Calculated properties

Zr-Ti-Li-In compound ZrTiLiIn in P4mm, no. 99 by MACE-MPA-0 (machine-learned potential) => volume per atom 18.7 Å^3/atom
ordered TiTe0.75Se0.25 in C2, no. 5 by hybrid DFT (HSE06) => volume per atom 19.7 Å^3/atom
Sr4GeTeI2 in P2/m, no. 10 by optB88-vdW => volume per atom 38.8 Å^3/atom
Al4InN2P3 in R3m, no. 160, +3% biaxial strain in the (10-10) plane by hybrid DFT (HSE06) => volume per atom 17.9 Å^3/atom
nickel rhodium fluoride (NiRhF6) in R-3, no. 148 by DFT (PBEsol) => volume per atom 11.7 Å^3/atom
niobium carbide in P-62m, no. 189 by hybrid DFT (HSE06) => volume per atom 12.0 Å^3/atom [measured: NbC (Fm-3m): volume = 11.16 Å³/atom (diffraction)]
strontium aluminum phosphide (SrAl2P2) in R-3m, no. 166 by DFT (PBEsol) => volume per atom 22.4 Å^3/atom
Rb2SCl6 in Fm-3m, no. 225 by DFT (r2SCAN) => volume per atom 27.4 Å^3/atom
Ca-Y-Pd-Zn compound CaYPd4Zn2 in P-6m2, no. 187 by DFT (PBEsol) => volume per atom 18.3 Å^3/atom
PbO in Pnma, -2% biaxial strain in the (100) plane by rVV10 => volume per atom 19.1 Å^3/atom [measured: unstrained PbO (P4/nmm): volume = 19.64 Å³/atom (2 K, diffraction)]
W4C2SiGe in P-6m2 by DFT (PBEsol) => volume per atom 12.9 Å^3/atom
indium gallium boride (In2GaB6) in R-3m, no. 166 by WC => volume per atom 10.9 Å^3/atom
GaCuKBO4 in I-4, no. 82 by hybrid DFT (HSE06) => volume per atom 10.9 Å^3/atom
lead tin telluride (PbSnTe2) in R3m, no. 160 by r2SCAN+rVV10 => volume per atom 34.1 Å^3/atom
Sr4InGa5Si2 in Imm2 by HSE12s => volume per atom 26.1 Å^3/atom
ordered Hg0.4Zn0.6Se0.8Te0.2 in R3m, no. 160, at 8 GPa by r2SCAN+D3(BJ) => volume per atom 23.4 Å^3/atom